Q: What does PBEsol give for orthorhombic CuRhAl [Pmmm, orthorhombic]?
A: The volume is 15.7 Å³ per atom.

Q: What does PBE give for In2GaAlSe6 [P-6m2]?
A: The volume is 25.7 Å³ per atom.

Q: What does PET-OMat-S (machine-learned potential) give for HfTiN [Cmmm] (-2% biaxial strain in the (010) plane)?
A: The volume is 13.6 Å³ per atom.

Task: estimate the MACE-MPA-0 (machine-learned potential) result for cubic Si₃N₄.
Answer: volume 8.5 Å³ per atom
As measured, Si3N4 (P63/m) has a volume of 10.39 Å³/atom (200 K, diffraction).

Q: What does PBEsol give for trigonal PtAl₂ [P3̄m1, trigonal]?
A: The volume is 15.3 Å³ per atom.
In the lab, PtAl2 (Fm-3m) shows a volume of 17.20 Å³/atom (diffraction).

Task: estimate the PBEsol result for PtCoO₂ delafossite (-3% uniaxial strain along [11-20]).
Answer: volume 9.9 Å³ per atom

Q: What does PBE give for RuCo7 [Amm2] (+1% uniaxial strain along [010])?
A: The volume is 11.3 Å³ per atom.

Q: What does GFN1-xTB (tight binding) give for W3MoS3Se5 [Cm]?
A: The volume is 18.3 Å³ per atom.

Q: What does SevenNet-0 (machine-learned potential) give for cubic ThPt₃ [Pm3̄m, cubic]?
A: The volume is 19.1 Å³ per atom.

Q: What does MACE-MPA-0 (machine-learned potential) give for hexagonal SnSi₂ [P6/mmm, hexagonal]?
A: The volume is 20.7 Å³ per atom.

Q: What does SevenNet-l3i5 (machine-learned potential) give for tetragonal BeZnTe₂ [P4̄m2, tetragonal]?
A: The volume is 26.4 Å³ per atom.

Task: estimate the MACE-MPA-0+D3(BJ) (machine-learned potential) result for trigonal ordered Hf₀.₂₅Zr₀.₇₅Se₂ [P3̄m1, trigonal] (+0.5% biaxial strain in the (0001) plane).
Answer: volume 24.6 Å³ per atom

Task: estimate the Tersoff (force field) result for ZnO [F-43m] (-2% biaxial strain in the (111) plane).
Answer: volume 11.5 Å³ per atom
Experiment gives unstrained ZnO (P63mc) a volume of 11.90 Å³/atom (293 K, diffraction).

Q: What does PBEsol give for orthorhombic AgCu₄NiSn₂ [Amm2, orthorhombic] (-0.5% biaxial strain in the (100) plane)?
A: The volume is 14.3 Å³ per atom.

Task: estimate the PBE result for trigonal Cs₄BiTaF₁₂ [P3̄m1, trigonal] (-3% uniaxial strain along [1-100]).
Answer: volume 23.4 Å³ per atom

Task: estimate the RPBE result for tetragonal MoGeSi [I4mm, tetragonal] (+0.8% biaxial strain in the (001) plane).
Answer: volume 15.1 Å³ per atom